Calculated properties

Q: What does PET-MAD-S 1.6 (machine-learned potential) give for the indium vanadium carbide InVC₂ [P3m1, #156] (+2% uniaxial strain along [0001])?
A: The strain-induced change in total energy is 2.784 meV per atom and the uniaxial stress (+ tensile, − compressive) is 3.301 GPa.

Q: What does DFT-PBEsol give for YScSi₂O₇ [C2, #5] (-1% uniaxial strain along [100])?
A: The lattice parameter along the a axis is 6.623 Å, the lattice constant b is 8.704 Å, the c is 4.714 Å, the ρ_calc is 3.769 g/cm³, the ⟨d_NN⟩ is 1.729 Å and the minimum first-shell coordination distance d_min of Sc is 2.090 Å.

Task: estimate the PW91 result for wurtzite SiGe [P6₃mc, #186] (-1.5% uniaxial strain along [11-20]) (remark: without LO-TO splitting).
Answer: highest Γ-point phonon frequency 405 cm^-1
As measured, Si0.5Ge0.5 (diamond-type random alloy, Fd-3m) has a highest zone-centre phonon of 490 cm⁻¹ (film, 300 K, Raman scattering).

Task: estimate the DFT-PBE result for SnSi2C3 [Cm].
Answer: formation energy 0.21 eV per atom